DFT results

Task: estimate the r2SCAN, with a whole hole result for Si2ON2 (Cmc21) (element: N, hole: whole).
Answer: first inflection point of the N K-edge with a full core hole 402.2 eV, N K-edge first-peak energy with a full core hole 402.9 eV, N K-edge XANES first-peak cross section (full core hole) 2.195 Mb and N K-edge XAS energy at maximum intensity, E_max (FCH) 402.9 eV

Q: What does r2SCAN+rVV10 give for Bi2MgNa2 (P4/nmm)?
A: The degree of current spin polarization (negative when minority-spin dominated) is 0.00 %, the r.m.s. velocity on the Fermi surface is 10.64 10⁵ m/s, the minimum plasma frequency over all directions is 0.34 eV, the product of bulk resistivity and electron mean free path is 33.5 10⁻¹⁶ Ω m², the minimum ρλ over the transport axes is 22.5 10⁻¹⁶ Ω m² and the plasma frequency along the a axis is 5.28 eV.

Q: What does r2SCAN give for Sn2In4Hg2Mn (P2/m)?
A: The formation energy from the elements is 0.01 eV per atom.

Task: estimate the r2SCAN result for the (110) surface of AlCuSi2As4 (P-42c) (remark: may be polar).
Answer: surface energy per unit area 0.81 J/m^2

Task: estimate the HSE06, on the structure from r2SCAN+U, of the electrons alone, at long wavelengths result for MoTiGdCaO6 (P21).
Answer: index of refraction 2.375 and birefringence magnitude 0.202

Q: What does r2SCAN, for the best-conducting or the mean polarisation give for Al8Fe3CoN12 (P3m1) (wavelength: 555, thickness: 200) (remark: above a zero of ε1 at 0.18 eV that is too damped to count)?
A: The lowest plasmon excitation energy (polarization-averaged or polarized along the best-conducting direction) is 21.89 eV.

Q: What does rev-vdW-DF2 give for 1T-TaS2?
A: The V/N is 19.2 Å³ per atom.
In experiments on TaS2 (Fmm2), the volume is 35.06 Å³/atom (diffraction).

Task: estimate the r2SCAN result for BeTaZr2B5 (P3m1).
Answer: shear modulus 230 GPa and Young's modulus 525 GPa

Task: estimate the HSE06 result for ZnBa2TeO6 (R-3m).
Answer: calculated min. direct gap 3.98 eV and calculated Eg^SOC 3.94 eV
Experimentally, ZnBa2TeO6 (R-3m) has a band gap of 3.52 eV (12-layer polytype, powder, UV-visible absorption).

Task: estimate the r2SCAN+rVV10 result for delafossite CuPrO2.
Answer: V/N 17.5 Å³ per atom
Measurements on it find a volume of 17.34 Å³/atom (diffraction).

Task: estimate the r2SCAN+rVV10, from the Fermi surface result for Y2LaSr2Se4I2 (P3m1).
Answer: mean plasma frequency 2.90 eV

Q: What does r2SCAN give for Pb2Ca3Sr3O8 (R3m)?
A: The net spin moment is 0.00 μB per atom.

Task: estimate the strained cells' levels (r2SCAN, without spin-orbit coupling) result for ThBaP2 (R-3m) (temperature: 600, bands: hse06, carriers: electrons, doping: 19).
Answer: deformation potential Ξ of the conduction band 5.0 eV

Q: What does HSE06 give for orthorhombic LaP5O14?
A: The calculated bandgap energy is 7.54 eV.

Task: estimate the HSE06 result for Ta2PbTlO5F3 (P21/c).
Answer: calculated bandgap energy 4.09 eV

Q: What does r2SCAN give for Fe4YCsAs4 (P4/mmm)?
A: The bulk modulus K is 53 GPa.

Q: What does r2SCAN, from the optical spectrum give for Sn3Li8Na4Sb (P63mc)?
A: The ħω_p (Drude) is 2.30 eV.

Task: estimate the r2SCAN result for the (001) surface of CoYN (P42/mmc).
Answer: surface energy per unit area 1.90 J/m^2

Task: estimate the Boltzmann equation in r2SCAN result for ZnSb2 (Pna21) (temperature: 300).
Answer: r2SCAN BTE lattice thermal conductivity at 300 K, averaged over x, y and z 6.94 W m⁻¹ K⁻¹, lowest directional κL at 300 K (r2SCAN, phonon BTE) 6.20 W m⁻¹ K⁻¹, lattice thermal conductivity anisotropy ratio κ_max/κ_min at 300 K (BTE, r2SCAN) 1.24, average phonon broadening relative to mode frequency at 300 K from the BTE with the r2SCAN functional 0.79 % and off-diagonal fraction κOD/κL at 300 K (BTE, r2SCAN) 0.77 %

Task: estimate the r2SCAN+U result for Nb11FeO12 (I4/mmm).
Answer: net spin moment 0.00 μB per atom

Q: What does HSE06 give for Al2MgSi3O10 (P-1)?
A: The calculated bandgap energy is 7.58 eV.

Q: What does r2SCAN+rVV10 give for the (100) surface of Cs4SiTe4 (P-43n)?
A: The surface energy per unit area is 0.24 J/m^2.

Q: What does r2SCAN+rVV10 give for the (100) surface of AgTe2 (Pa-3)?
A: The surface energy per unit area is 0.34 J/m^2.

Q: What does r2SCAN, from the optical spectrum give for Al6Ga (Pbcm)?
A: The ħω_p (Drude) is 6.27 eV.

Q: What does HSE06 give for Ag2LiSbSeS3 (P21/c)?
A: The calculated min. direct gap is 1.89 eV.

Task: estimate the PBEsol result for RuNbB2 (Pmc21).
Answer: shear modulus 115 GPa and Young's modulus 303 GPa

Task: estimate the r2SCAN+D4 result for Lu2Hg9Ge4F24 (P-1).
Answer: formation energy from the elements -2.40 eV per atom

Q: What does r2SCAN+U give for VCrRbO3F3 (P3)?
A: The mass per unit volume is 3.49 g cm⁻³ and the formation energy with respect to competing phases is 44 meV atom⁻¹.

Task: estimate the HSE06 result for wurtzite GaP (P63mc).
Answer: calculated min. direct gap 2.12 eV, calculated Eg^SOC 2.09 eV, mass per unit volume 4.09 g cm⁻³ and formation energy with respect to competing phases 10 meV atom⁻¹
As measured, GaP (F-43m) has a density of 4.13 g/cm³ (theoretical density). As measured, GaP (P63mc) has a band gap of 2.19 eV (nanostructure, film, 10 K, photoluminescence excitation).

Q: What does r2SCAN+DMFT at 600 K with no U on the anions give for double perovskite MnNiBi2O6 (P21/c) (double counting: following, bands: r2scan, kelvin: 600, wavelength: 633)?
A: The energy gap of the paramagnetic state in the DFT+DMFT calculation of optical properties is 1.8 eV, the reflectivity at 633 nm (DMFT) is 26 %, the optical absorption coefficient α at λ = 633 nm (DMFT) is 1.0 per μm, the photon energy at α = 5 × 10⁴ cm⁻¹ for an insulator in DMFT is 2.3 eV and the fraction of incident solar energy absorbed by the 200 nm insulating layer in DMFT is 27 %.

Q: What does r2SCAN+U give for V2SiO4 (Pmma)?
A: The net spin moment is 0.00 μB per atom.

Task: estimate the r2SCAN+U result for Ag2Ni2Te3O9 (R3).
Answer: mass per unit volume 6.21 g cm⁻³ and formation energy with respect to competing phases 138 meV atom⁻¹